Crystal	Space group	Case	measured	Functional	Result
tetragonal CdHgTe₄Zn₂	I4̄, #82	-	-	r2SCAN meta-GGA	lattice constant a 6.353 Å; lattice constant c 12.58 Å; density 6.241 g/cm³; mean distance to the nearest neighbour 2.699 Å
orthorhombic Bi₄La₃Y	Cmmm, #65	+2.25% shear strain between [100] and [001]	-	vdW-DF-cx	density of states within about 0.2 eV of the Fermi level 0.146 states/eV per atom; energy relative to the unstrained cell 3.456 meV/atom; shear stress 1.408 GPa
tetragonal MnPt₂Ti	I4/mmm, #139	-	-	BEEF-vdW	volume 15.2 Å³ per atom
monoclinic C₃Si₂Sn₅	Cm, #8	-	-	PET-MAD-S 1.6 (machine-learned potential)	volume 20.0 Å³ per atom
monoclinic AuClF₂Rb	C2/m, #12	-	-	HSE03	calculated band gap 2.38 eV
Y2O3	R-3c	-	Y2O3 (C-type cubic bixbyite, Ia-3): bulk modulus 147 GPa (powder, high-pressure XRD)	PET-OMAD-S (machine-learned potential)	bulk modulus 145 GPa
orthorhombic Ag₄AlGa₃Sc₄	Imm2, #44	-	-	optPBE-vdW	density of states within about 0.4 eV of the Fermi level 0.688 states/eV per atom
tetragonal BiCaHMg	P4/nmm, #129	-	-	SevenNet-l3i5 (machine-learned potential)	elastic constant C44 5.34 GPa; Poisson's ratio (Hill average) 0.374; longitudinal speed of sound in a polycrystal 2.975 km/s; transverse speed of sound in a polycrystal 1.334 km/s; elastic Debye temperature 158.0 K